DFT results

* CrCoAs in P-62m: r²SCAN largest atomic moment 3.13 μB, magnetisation 1.25 T, size of the spin polarisation at Fermi level 44 %, lead of parallel spins over the best other order 33 meV per magnetic atom
* Sc12Co2Ru2IrSn in Immm: r²SCAN (remark: the magnetic order is undecided) largest atomic moment 0.16 μB, magnetisation 0.00 T, size of the spin polarisation at Fermi level 2 %, lead of parallel spins over the best other order 0.0 meV per magnetic atom
* Ca₂FeScO₅ in Pmc2₁: r²SCAN+U largest atomic moment 3.72 μB, magnetisation 0.00 T, lead of parallel spins over the best other order -84.9 meV per magnetic atom
* La₂Ru₅Ga₂ in R3̄m: r²SCAN (remark: the magnetic order is undecided) largest atomic moment 0.84 μB, magnetisation 0.00 T, size of the spin polarisation at Fermi level 0.00 %, lead of parallel spins over the best other order -3 meV per magnetic atom
* MnPt in P4/mmm: r²SCAN largest atomic moment 4.04 μB, magnetisation 0.00 T, size of the spin polarisation at Fermi level 0.00 %, lead of parallel spins over the best other order -185 meV per magnetic atom [experimental value: ordered moment 4.3 μB (for Mn, neutron diffraction)]
* Cu2VO3 in Pccm: r²SCAN+U (remark: the magnetic order is undecided) largest atomic moment 0.79 μB, magnetisation 0.14 T, lead of parallel spins over the best other order 0.2 meV per magnetic atom
* VCoAs in F4̄3m: r²SCAN largest atomic moment 1.28 μB, magnetisation 0.28 T, size of the spin polarisation at Fermi level 100 %
* PaOTe in P4/nmm: r²SCAN largest atomic moment 0.77 μB, magnetisation 0.17 T, size of the spin polarisation at Fermi level 89 %, lead of parallel spins over the best other order 14.6 meV per magnetic atom
* MnTa₃₅N₁₈ in Cm: r²SCAN (remark: the magnetic order is undecided) largest atomic moment 3.42 μB, magnetisation 0.06 T, size of the spin polarisation at Fermi level 9 %, lead of parallel spins over the best other order 4 meV per magnetic atom
* YNi₃Al₄O₁₂ in Im3̄: r²SCAN largest atomic moment 0.85 μB, magnetisation 0.20 T, lead of parallel spins over the best other order 1 meV per magnetic atom
* G-phase Sc₆Ni₁₆Ge₇: r²SCAN (remark: the magnetic order is undecided) largest atomic moment 0.04 μB, magnetisation 0.03 T, size of the spin polarisation at Fermi level 1 %, lead of parallel spins over the best other order 3 meV per magnetic atom
* IrOs₂O₆ in Pbcn: r²SCAN largest atomic moment 0.67 μB, magnetisation 0.00 T, size of the spin polarisation at Fermi level 0.00 %, lead of parallel spins over the best other order -31 meV per magnetic atom
* orthorhombic LuFeO₃ in Pnma: r²SCAN largest atomic moment 3.80 μB, magnetisation 0.00 T, lead of parallel spins over the best other order -272 meV per magnetic atom [experimental value: saturation magnetisation 0.0119 T (orthorhombically distorted perovskite); LuFeO3 (P63cm): ordered moment 2.84 μB (for Fe, 6 K, neutron diffraction)]
* SrGdAlO₄ in Cmcm: r²SCAN largest atomic moment 6.87 μB, magnetisation 0.00 T, lead of parallel spins over the best other order -1 meV per magnetic atom
* Al23VTe13S23 in P1: r²SCAN (remark: the magnetic order is undecided) largest atomic moment 1.73 μB, magnetisation 0.01 T, lead of parallel spins over the best other order 0.0 meV per magnetic atom
* cubic BaVO₃: r²SCAN largest atomic moment 0.87 μB, magnetisation 0.19 T, lead of parallel spins over the best other order 14 meV per magnetic atom
* Mn₅O₈ in Pmn2₁: r²SCAN+U largest atomic moment 4.06 μB, magnetisation 0.76 T, lead of parallel spins over the best other order -7 meV per magnetic atom [experimental value: Mn5O8 (C2/m): ordered moment 2.4 μB (for Mn, 9 K, neutron powder diffraction)]
* Ho₆MnBi₂ in P6̄2m: r²SCAN (remark: 4f moments left out) largest atomic moment 3.72 μB, magnetisation 0.05 T, size of the spin polarisation at Fermi level 2 %, lead of parallel spins over the best other order 77 meV per magnetic atom
* MgVSi₂O₆ in C2/c: r²SCAN largest atomic moment 2.16 μB, magnetisation 0.00 T, lead of parallel spins over the best other order -164 meV per magnetic atom
* Mg₇Co₂O₉ in Cmmm: HSE largest atomic moment 2.59 μB, magnetisation 0.00 T, lead of parallel spins over the best other order -81 meV per magnetic atom
* BaGdO2 in R-3m: r²SCAN largest atomic moment 6.89 μB, magnetisation 0.00 T, size of the spin polarisation at Fermi level 0.00 %, lead of parallel spins over the best other order -8 meV per magnetic atom
* SrLaN₃ in C2/m: r²SCAN largest atomic moment 0.37 μB, magnetisation 0.05 T, size of the spin polarisation at Fermi level 2 %, lead of parallel spins over the best other order -11.3 meV per magnetic atom
* TaFeAl in Cmcm: r²SCAN largest atomic moment 2.36 μB, magnetisation 0.00 T, size of the spin polarisation at Fermi level 0.00 %, lead of parallel spins over the best other order -38 meV per magnetic atom
* HfV₃O₉ in Cc: r²SCAN+U (remark: the magnetic order is undecided) largest atomic moment 0.58 μB, magnetisation 0.05 T, lead of parallel spins over the best other order 0.0 meV per magnetic atom